- ordered MgSe0.25Te0.75 [I-42m], -1.6% biaxial strain parallel to (001): r2SCAN meta-GGA relative change in the (001) interplanar spacing 2.088 %
- silicon carbide [I212121], at 15 gigapascals: HSE06 hybrid DFT cell volume per atom 10 Å³/atom [measured: SiC (R3m) at ambient pressure: volume 10.36 Å³/atom (diffraction)]
- B3 N2 P1 [I-4m2]: GFN1-xTB (tight binding) C33 535.2 GPa, C44 264.1 GPa, polycrystalline Poisson's ratio ν (Hill average) 0.173, Vickers hardness (empirical model) 34.91 GPa, polycrystalline longitudinal elastic wave velocity vl 13.43 km/s, speed of sound (shear waves, polycrystal) 8.442 km/s
- Ag1 Cl2 Cs2 F4 Tl1 [I4/mmm]: r2SCAN meta-GGA average electron effective mass 0.48 m_0
- lead sesquioxide [P21/c], uniaxial strain ε = +3% along [100]: r2SCAN meta-GGA lowest zone-center optical phonon frequency (negative if imaginary) 38.19 cm-1, average high-frequency dielectric constant 6.513, long-wavelength refractive index n∞ averaged over polarisation directions 2.552
- Fe1 Ni3 Zr8 [P422]: AM05 (remark: doubtful: it includes the strain energy of another functional's geometry) E_form -0.3 eV/atom
- Ag1 Al1 S1 Se1 [P3m1]: HSE06 hybrid DFT calculated direct band gap 1.953 eV
- Mo1 N2 Zn1 [P63/mmc]: TASK calculated band gap Eg 0.6 eV